| Compound | Space group | Case | Method | Remark | Result | measured |
|---|---|---|---|---|---|---|
| Sn2Ge2Se3Te | Pmmm | - | DFT-PBE | - | calculated band-gap energy 0.00 eV | - |
| ordered SnSe₁.₅Te₀.₅ | Pmn2₁, No. 31 | - | PBE+D3(BJ) | - | crystal density 5.891 g cm⁻³; average nearest-neighbor distance 2.692 Å; a-axis lattice constant 4.293 Å; lattice parameter b 11.50 Å; cell parameter along the c axis 6.870 Å; average of the 6 shortest interatomic distances from the Sn site 2.966 Å | - |
| Co₇Mo₄Nb₂ | R3m, No. 160 | - | PW91 | - | electronic DOS in a window of about ±0.4 eV centered on the Fermi energy 1.205 states/eV per atom; electron spin polarization in an energy window around E_F -4.11 %; largest on-site spin moment 0.896 μB | - |
| GaN₄Sc₂Y | I4/mmm, No. 139 | - | r²SCAN+SOC | - | hole eff. mass (directional harmonic avg.) 0.472 m₀ | - |
| corundum-type In₂O₃ | R3̄c, No. 167 | - | DFT-PBEsol | - | calculated band-gap energy 1.09 eV | optical gap = 3.7 eV (corundum (α)) |
| LaLuSi2O7 | C2 | +2.25% shear strain between [100] and [010] | DFT-PBEsol | - | effective mass of electrons 0.51 m₀ | - |
| Au₂P₃ | C2/m, No. 12 | - | PET-MAD-S 1.6 (machine-learned potential) | - | cell volume per atom 19.1 Å³ per atom | volume = 18.77 Å³/atom (diffraction) |
| NaAgO | F-43m | - | PET-MAD-S 1.6 (machine-learned potential) | without LO-TO splitting | top zone-centre optical mode 244 1/cm | - |
| Pb2GaVO6 | Pmm2 | - | RPBE | - | hole eff. mass (directional harmonic avg.) 0.578 m₀ | - |
| B2 AlRh | Pm-3m | - | DFT-PBEsol | - | crystal density 8.135 g cm⁻³; average nearest-neighbor distance 2.582 Å; a-axis lattice constant 2.982 Å; average of the 8 shortest interatomic distances from the Al site 2.582 Å | density = 8.1 g/cm³ (X-ray), a = 2.98 Å (CsCl type) |
| Se₄TaW | P6̄m2, No. 187 | - | DFT (LDA) | - | electronic DOS in a window of about ±0.2 eV centered on the Fermi energy 0.427 states/eV per atom | - |
| O₅SbTa | Cmcm, No. 63 | - | mBJ | doubtful | hole eff. mass (directional harmonic avg.) 1.857 m₀ | - |